## hafnia, two-dimensional crystal, using the PtO2 cell parameters
HSE06@PBE results
calculated bandgap: 6.63 eV

## SnSiO4 in R-3m, using the GeSiO4 cell parameters
GGA-PBEsol results
calculated bandgap: 4.40 eV

## TiMoP in Pmn21, +2.4% biaxial strain parallel to (001)
GGA-PBEsol results
calculated bandgap: 0.00 eV

## Hf2CSi in Pmmn, at 3 GPa
GGA-PBE results
calculated bandgap: 0.00 eV

## ZnCdBi4O12 in Pm, +0.8% biaxial strain in the (100) plane
GGA-PBE results
remark: doubtful: the gap is so narrow that the bands may be crossed or inverted
calculated bandgap: 0.04 eV

## In2Ga3AlN6 in Cm, +2.4% biaxial strain parallel to (100)
HSE06@PBE results
calculated bandgap: 1.92 eV

## Mn6GaGe in P4/mmm
GGA-PBE results
calculated bandgap: 0.00 eV

## RbLaSn2O6 in P4/mmm
HSE06@PBE results
calculated bandgap: 2.98 eV

## GeSi3O8 in P2/m, +1% biaxial strain parallel to (010)
GGA-PBEsol results
calculated bandgap: 3.71 eV

## 4H-silicon carbide, initialized in the P63mc phase
GGA-PBE results
calculated bandgap: 2.22 eV
experimental value: band gap 3.27 eV (4H, indirect)

## ZrTi3Nb2N6 in P4/mmm, +4.5% uniaxial strain parallel to [100]
GGA-PBEsol results
calculated bandgap: 0.00 eV

## Ge2SbAsTe5 in P3m1, +0.75% biaxial strain parallel to (0001)
HSE06@PBE results
remark: doubtful: the step to a band edge, which was taken from another method's bands, may not hold here
calculated bandgap: 0.35 eV

## SnHfO2S in P4/mmm, at 2 GPa
r²SCAN results
calculated bandgap: 0.88 eV

## 1T-hafnium diselenide in P-3m1
PBE0@PBE results
calculated bandgap: 1.66 eV
experimental value: band gap 1.13 eV (1T octahedral layered)

## Au2BiAsO8 in C2
HSEsol results
calculated bandgap: 2.51 eV

## SnWS3Se in P3m1, +1% biaxial strain in the (0001) plane
HSE03 results
calculated bandgap: 0.18 eV

## rutile SnO2 in P42/mnm, +2% biaxial strain in the (001) plane, other dimensions held
HSE06@PBE results
calculated bandgap: 2.33 eV
experimental value: unstrained SnO2 (rutile, P42/mnm): band gap 3.6 eV (direct, low temperature)

## MgZnGeSb2 in P-6m2
LAK results
calculated bandgap: 0.00 eV

## Nb3MoN4 in Pmm2, +1.5% uniaxial strain parallel to [010]
GGA-PBEsol results
calculated bandgap: 0.00 eV

## Ga3Al2Sb5 in R3m
GGA-PBEsol results
calculated bandgap: 0.33 eV
experimental value: Al0.4Ga0.6Sb (alloy, F-43m): band gap 1.16 eV (300 K, cast ingot, p-type 8.6e17 to 2.8e18 cm-3, optical)

## TaNbMoSi6 in P2
GGA-PBE results
calculated bandgap: 0.00 eV

## Zn2SSe in P-4m2, ε = +2.4% along [001], all other strain components zero
PBE0@PBE results
calculated bandgap: 3.11 eV

## IrPdCo2Ge4 in Pm
GGA-PBE results
calculated bandgap: 0.00 eV

## Sn2SSe3 in P2/m, +2.4% biaxial strain parallel to (001)
HSE06@PBE results
calculated bandgap: 0.90 eV